PBEsol gives La2AlTe (No. 63) (in the La2InTe lattice) a density of states within about 0.2 eV of the Fermi level of 0.845 states/eV per atom.
PBEsol gives Sc2PBi (No. 194) (at 1 GPa) a density of states within about 0.2 eV of the Fermi level of 0.655 states/eV per atom.
PBEsol predicts that HfVW (No. 129) has a density of states within about 0.2 eV of the Fermi level of 1.250 states/eV per atom, a shear modulus (Hill average) of 41.16 GPa, a Young's modulus (Hill average) of 114.3 GPa, an elastic constant C11 of 273.3 GPa, an elastic constant C12 of 125.9 GPa and an elastic constant C13 of 128.7 GPa.
optPBE-vdW predicts that HfTa2S5Se (No. 156) has a density of states within about 0.2 eV of the Fermi level of 0.484 states/eV per atom.
PBEsol predicts that CrMoPt8 (P4/m) has a density of states within about 0.2 eV of the Fermi level of 1.083 states/eV per atom, a spin polarisation near the Fermi level of 4.29 %, a shear modulus (Hill average) of 117.0 GPa, a Young's modulus (Hill average) of 307.3 GPa, an elastic constant C11 of 415.3 GPa and an elastic constant C12 of 191.7 GPa.
PBEsol gives Ca3Zn (P-6m2) a density of states within about 0.2 eV of the Fermi level of 1.171 states/eV per atom, a shear modulus (Hill average) of 7.21 GPa, a Young's modulus (Hill average) of 19.38 GPa, an elastic constant C11 of 26.22 GPa, an elastic constant C12 of 18.33 GPa and an elastic constant C13 of 13.25 GPa.
HSE06 predicts that Nb6InSn (No. 200) (+2% [001] uniaxial strain, lateral dimensions fixed) has a density of states within about 0.2 eV of the Fermi level of 1.075 states/eV per atom.
PBEsol predicts that FeCo2Sb (No. 139) (-1.5% isotropic strain within the (001) plane) has a density of states within about 0.2 eV of the Fermi level of 1.118 states/eV per atom, a mean Fermi velocity of 2.374 10⁵ m/s, a spin polarisation near the Fermi level of -43.10 %, a largest spin moment on one atom of 2.635 μB, an energy relative to the unstrained cell of 3.087 meV/atom and a mean in-plane stress, positive in tension of -1.849 GPa.
HSE06 gives BaLa2Hg3 (No. 123) a density of states within about 0.2 eV of the Fermi level of 0.787 states/eV per atom, a shear modulus (Hill average) of 20.93 GPa, a Young's modulus (Hill average) of 53.75 GPa, an elastic constant C11 of 64.27 GPa, an elastic constant C12 of 30.18 GPa and an elastic constant C13 of 29.67 GPa.
LDA+SOC gives cubic SrFeO3 (-1.5% isotropic strain within the (110) plane) a density of states within about 0.2 eV of the Fermi level of 0.243 states/eV per atom, a largest spin moment on one atom of 2.694 μB and a largest orbital moment on one atom, in size of 0.021 μB. When SrFeO3 (Pm-3m) is measured, the ordered moment is 2.96 μB (for Fe, at 2 K, by neutron diffraction, on a single crystal).
r2SCAN predicts that MgRuGa (No. 47) has a density of states within about 0.2 eV of the Fermi level of 0.548 states/eV per atom, a mean Fermi velocity of 4.709 10⁵ m/s, a Drude plasma energy (mean over directions) of 5.177 eV and a resistivity times mean free path, ρλ (mean over directions) of 12.49 10⁻¹⁶ Ω m².
OFR2 gives Sc2Zn3Ge (No. 166) a density of states within about 0.2 eV of the Fermi level of 0.658 states/eV per atom.
HSEsol+SOC predicts that W2TiC2Si (Cm) has a density of states within about 0.2 eV of the Fermi level of 0.149 states/eV per atom.
PBEsol gives Gd3ScO (No. 221) (remark: not the ground state) a density of states within about 0.2 eV of the Fermi level of 1.020 states/eV per atom, a spin polarisation near the Fermi level of -28.69 % and a largest spin moment on one atom of 6.950 μB.
HSE06 gives ordered LaTe0.5S0.5 (No. 160) (in the Y2TeS lattice) a density of states within about 0.2 eV of the Fermi level of 0.092 states/eV per atom.
optB88-vdW gives InAl3N3As (No. 6) a density of states within about 0.2 eV of the Fermi level of 0.065 states/eV per atom.
r2SCAN gives B2 PtAl a density of states within about 0.2 eV of the Fermi level of 0.316 states/eV per atom and a mean Fermi velocity of 9.963 10⁵ m/s.
AM05 predicts that La2AgIn3 (No. 156) (at 4.5 GPa) has a density of states within about 0.2 eV of the Fermi level of 0.488 states/eV per atom.
HSE06 predicts that Ag3Ga (Pm-3m) has a density of states within about 0.2 eV of the Fermi level of 0.281 states/eV per atom and a mean Fermi velocity of 12.86 10⁵ m/s.
LDA (VWN) predicts that MgAgAl4 (No. 12) (+1.6% isotropic strain within the (001) plane) has a density of states within about 0.2 eV of the Fermi level of 0.374 states/eV per atom.
r²SCAN+rVV10 predicts that TaS2 (R-3m) (-0.8% biaxial strain in the (0001) plane) has a density of states within about 0.2 eV of the Fermi level of 0.478 states/eV per atom, a mean Fermi velocity of 5.486 10⁵ m/s, an energy relative to the unstrained cell of 1.700 meV/atom and a mean in-plane stress, positive in tension of -1.720 GPa.
PBEsol predicts that Ta2NbSi6 (C222) has a density of states within about 0.2 eV of the Fermi level of 0.347 states/eV per atom, a shear modulus (Hill average) of 149.6 GPa, a Young's modulus (Hill average) of 357.1 GPa, a Poisson's ratio (Hill average) of 0.194, a longitudinal speed of sound in a polycrystal of 7.003 km/s and a transverse speed of sound in a polycrystal of 4.317 km/s.
OFR2 gives CaYIr2Ga (No. 44) ([001], [100] shear strain component = +3%) a density of states within about 0.2 eV of the Fermi level of 0.536 states/eV per atom, an energy relative to the unstrained cell of 1.655 meV/atom and a shear stress of 1.431 GPa.
LAK predicts that Au2Al (No. 36) has a density of states within about 0.2 eV of the Fermi level of 0.252 states/eV per atom.
HSEsol predicts that CaLaS2 (No. 123) has a density of states within about 0.2 eV of the Fermi level of 0.241 states/eV per atom and a mean Fermi velocity of 9.812 10⁵ m/s.
LDA gives Ba2AuO4 (I4/mmm) a density of states within about 0.2 eV of the Fermi level of 0.089 states/eV per atom.
HSE06 predicts that CsCl-type LiPd (No. 221) (under biaxial strain of +3% in the (111) plane, other dimensions fixed) has a density of states within about 0.2 eV of the Fermi level of 0.168 states/eV per atom, a mean Fermi velocity of 13.73 10⁵ m/s, an energy relative to the unstrained cell of 11.58 meV/atom and a mean in-plane stress, positive in tension of 4.438 GPa.
PBEsol gives MoCu3 (No. 194) (in the MoIr3 lattice) (remark: doubtful: the average over energy may be far from the value at the Fermi level itself, and can even change the other way) a density of states within about 0.2 eV of the Fermi level of 0.969 states/eV per atom.
HSE12s gives ZrCuInAl (No. 47) a density of states within about 0.2 eV of the Fermi level of 0.280 states/eV per atom and a mean Fermi velocity of 6.992 10⁵ m/s.
LDA predicts that NbMnTe4 (No. 10) (in the IrMnTe4 lattice) has a density of states within about 0.2 eV of the Fermi level of 0.829 states/eV per atom, a spin polarisation near the Fermi level of -13.08 % and a largest spin moment on one atom of 3.158 μB.
optB86b-vdW predicts that Hf2Ti2CN3 (No. 164) has a density of states within about 0.2 eV of the Fermi level of 0.311 states/eV per atom.
WC gives Zn3Ga2 (No. 164) a density of states within about 0.2 eV of the Fermi level of 0.318 states/eV per atom.